Calculated properties

1. Pb3CdTe4 [Pmmm], +2% biaxial strain in the (001) plane: BEEF-vdW lowest optical phonon frequency at Γ (imaginary shown as negative) -55.87 1/cm
2. Ta4As5P3 [No. 1]: r2SCAN meta-GGA average distance from P to its 5 nearest neighbors 2.614 Å
3. Na2CaSnSTe3 [No. 8], (100) plane strained biaxially by +2%: B3LYP calculated band gap E_g 2.11 eV
4. Sc2YAl2N5 [No. 160], (0001) plane strained biaxially by +1.5%: PET-OMat-S+D3(BJ) (machine-learned potential) (remark: without LO-TO splitting) top zone-centre optical mode 686 1/cm
5. FeNiP [No. 189], [11-20]–[0001] shear strain: +3.6%: SevenNet-l3i5 (machine-learned potential) E_strained − E_unstrained 3.145 meV atom⁻¹, σ_shear 2.572 GPa
6. HgZn3S2Se2 [No. 25]: DFT (PBEsol) ΔE_f -0.59 eV atom⁻¹
7. CaZnGe [No. 216]: HSE06 hybrid DFT incompressibility 52 GPa
8. Mg3BN3 [P4/mmm]: r²SCAN+SOC volume per atom 10.7 Å³ per atom; vs experiment: Mg3BN3 (P63/mmc): volume = 12.46 Å³/atom (diffraction)
9. Sn2C3Si3 [No. 35]: HSE06 hybrid DFT ΔE_f 0.76 eV atom⁻¹
10. NaGaS2 [No. 122]: DFT (PBEsol) incompressibility 36 GPa
11. HgMg3SeTe3 [No. 156]: HSE06 hybrid DFT length of lattice vector a 4.515 Å, cell length c 14.61 Å, density 4.734 g/cc, mean nearest-neighbour (NN) spacing 2.721 Å
12. BiSbSTe2 [No. 8], uniaxial strain ∥ [010]: +1%: PET-OMAD-S+D3(BJ) (machine-learned potential) lowest optical phonon frequency at Γ (imaginary shown as negative) 32.66 1/cm